Computed values

## SbNO [P3_2, trigonal]
RS-DDH results
computed lowest direct bandgap: 2.964 eV

## HfTiRuPtSb2 [Cc]
DFT (PBEsol) results
remark: doubtful
static relative permittivity: 26.5

## SrRuO3 [I4/mcm, tetragonal], -0.5% equibiaxial strain in (110)
WC results
magnetic moment per atom: 0.30 μB per atom
expt.: unstrained SrRuO3 (orthorhombic perovskite, Pnma): saturation moment per atom = 0.32 μB (single crystal, magnetization)

## Pd4S [P-42_1c, tetragonal]
DFT (PBEsol) results
remark: without LO-TO splitting
ω_max(Γ): 326 cm^-1